Calculated properties

compound; symmetry; case; method; result; lab value
AlB2-type MgB₂; No. 191; -; PBE; "density of states within about 0.2 eV of the Fermi energy 0.235 states/eV per atom; mean Fermi velocity ⟨vF⟩ 8.340 10⁵ m/s; direction-averaged Drude plasma frequency 7.027 eV; Drude plasma frequency for light polarized in the basal plane 7.141 eV; Drude plasma energy ħω_p along the c axis 6.795 eV; orientation-averaged ρλ product 9.117 10⁻¹⁶ Ω m²"; plasma energy 6.3 eV (in the basal plane, 295 K, ellipsometry and reflectivity), plasma energy 6.3 eV (roughly, along c, from the spectral weight below 1.7 eV, at room temperature, by ellipsometry and reflectivity, on a single crystal)
VZrC2; P-6m2; on the lattice of VTaC2; PBE; "density of states within about 0.2 eV of the Fermi energy 0.304 states/eV per atom; mean Fermi velocity ⟨vF⟩ 4.525 10⁵ m/s"; -